First-principles data

[PBEsol] AlB2-type ZrB2: e-ph resistivity at room temperature (I ∥ ab) = 4.495 micro-ohm cm, c-axis ρ_e-ph at room temperature = 5.616 micro-ohm cm, EPC constant λ = 0.114, electron mean free path λ (300 K) = 50.49 nm [expt.: resistivity = 9.2 μΩ cm (hexagonal), resistivity = 9.2 μΩ cm (AlB2 type, 293 K)]
[r2SCAN] La2AsTe [P4/mmm]: e-ph resistivity at room temperature (I ∥ ab) = 22.61 micro-ohm cm, c-axis ρ_e-ph at room temperature = 24.53 micro-ohm cm, EPC constant λ = 0.257, electron mean free path λ (300 K) = 9.560 nm
[r2SCAN] BaSrCu2Si2 [P-3m1]: e-ph resistivity at room temperature (I ∥ ab) = 19.75 micro-ohm cm, c-axis ρ_e-ph at room temperature = 273.1 micro-ohm cm, EPC constant λ = 0.464, electron mean free path λ (300 K) = 4.937 nm
[r2SCAN] Au2In3Sb [P-4m2]: e-ph resistivity at room temperature (I ∥ ab) = 23.21 micro-ohm cm, c-axis ρ_e-ph at room temperature = 28.80 micro-ohm cm, EPC constant λ = 0.706, electron mean free path λ (300 K) = 6.335 nm
[r2SCAN] NbAu2 [P6/mmm] (remark: doubtful): e-ph resistivity at room temperature (I ∥ ab) = 27.38 micro-ohm cm, c-axis ρ_e-ph at room temperature = 13.52 micro-ohm cm, EPC constant λ = 0.303, electron mean free path λ (300 K) = 10.57 nm
[r2SCAN] LaPd2Ga [R-3m], on the lattice of LaPd2Sn: e-ph resistivity at room temperature (I ∥ ab) = 21.50 micro-ohm cm, c-axis ρ_e-ph at room temperature = 74.09 micro-ohm cm, EPC constant λ = 0.661, electron mean free path λ (300 K) = 4.691 nm
[r2SCAN] LaCo2B2 [I4/mmm]: e-ph resistivity at room temperature (I ∥ ab) = 26.62 micro-ohm cm, c-axis ρ_e-ph at room temperature = 18.98 micro-ohm cm, EPC constant λ = 0.343, electron mean free path λ (300 K) = 6.862 nm [expt.: resistivity = 70 μΩ cm (polycrystal, 300 K, DC four-probe)]
[PBEsol] Zr2O [P-31m]: e-ph resistivity at room temperature (I ∥ ab) = 71.91 micro-ohm cm, c-axis ρ_e-ph at room temperature = 29.46 micro-ohm cm, EPC constant λ = 0.312, electron mean free path λ (300 K) = 5.304 nm
[r2SCAN] BaSrZn [P4/mmm], on the lattice of BaCaZn: e-ph resistivity at room temperature (I ∥ ab) = 36.16 micro-ohm cm, c-axis ρ_e-ph at room temperature = 54.18 micro-ohm cm, EPC constant λ = 0.405, electron mean free path λ (300 K) = 4.928 nm
[r2SCAN] Ni2SnSb [P-6m2], +1.2% biaxial strain in the (0001) plane: e-ph resistivity at room temperature (I ∥ ab) = 5.996 micro-ohm cm, c-axis ρ_e-ph at room temperature = 15.07 micro-ohm cm, EPC constant λ = 0.260, electron mean free path λ (300 K) = 13.82 nm
[r2SCAN] BaAu3 [R-3m]: e-ph resistivity at room temperature (I ∥ ab) = 18.31 micro-ohm cm, c-axis ρ_e-ph at room temperature = 179.3 micro-ohm cm, EPC constant λ = 0.424, electron mean free path λ (300 K) = 8.969 nm
[PBEsol] YGeS [P4/nmm]: e-ph resistivity at room temperature (I ∥ ab) = 16.27 micro-ohm cm, c-axis ρ_e-ph at room temperature = 271.8 micro-ohm cm, EPC constant λ = 0.587, electron mean free path λ (300 K) = 6.595 nm
[PBEsol] TaAu [P4/mmm], on the lattice of TaPt: e-ph resistivity at room temperature (I ∥ ab) = 8.941 micro-ohm cm, c-axis ρ_e-ph at room temperature = 16.63 micro-ohm cm, EPC constant λ = 0.490, electron mean free path λ (300 K) = 7.923 nm
[r2SCAN] ZrNb2Al [P4/mmm]: e-ph resistivity at room temperature (I ∥ ab) = 50.26 micro-ohm cm, c-axis ρ_e-ph at room temperature = 43.26 micro-ohm cm, EPC constant λ = 0.957, electron mean free path λ (300 K) = 2.249 nm
[r2SCAN] LaPt3B [P4mm]: e-ph resistivity at room temperature (I ∥ ab) = 8.533 micro-ohm cm, c-axis ρ_e-ph at room temperature = 8.670 micro-ohm cm, EPC constant λ = 0.104, electron mean free path λ (300 K) = 39.81 nm
[r2SCAN] Y3C2 [P-3m1] (remark: doubtful): e-ph resistivity at room temperature (I ∥ ab) = 27.88 micro-ohm cm, c-axis ρ_e-ph at room temperature = 293.6 micro-ohm cm, EPC constant λ = 0.165, electron mean free path λ (300 K) = 10.22 nm